GGA-PBEsol predicts that Co3MnB2 (Fmm2, no. 42) (remark: doubtful: the cell and its end members may not have kept one structure) has a ΔH_mix relative to Mn2B (I4/mcm) and Co2B (I4/mcm) of 12.21 meV/atom.
GGA-PBEsol gives Be2CdZn3Te6 (P3m1) a formation energy of -0.34 eV/atom.
HISS predicts that Pt5Mg (Cmmm, no. 65) (-0.75% uniaxial strain along [100]) has an electronic density of states near the Fermi level (within about 0.2 eV) of 0.465 states/eV per atom.
HSE predicts that ZnCd3STe3 (P3m1) has a density of 5.411 g/cm^3, a mean nearest-neighbor separation of 2.689 Å, a lattice parameter a of 4.443 Å, a c-axis length of 14.68 Å and a mean Zn-site bond distance (CN = 4) of 2.630 Å.
PBEsol+D3(BJ) gives ZnHgCd2Te3S (Pmm2, no. 25) a formation energy of -0.31 eV/atom.
r²SCAN predicts that TiTe (Pnma) has a V/N of 21.6 Å3/atom. When TiTe (P63/mmc) is measured, the volume is 20.34 Å³/atom (diffraction).
GGA-PBEsol gives RhNa2O2F (P-3m1, no. 164) a V/N of 11.2 Å3/atom.
DFT-LDA predicts that Rb2MnI4 (I4/mmm) (-2.25% biaxial strain in the (001) plane) has a computed E_g of 1.97 eV.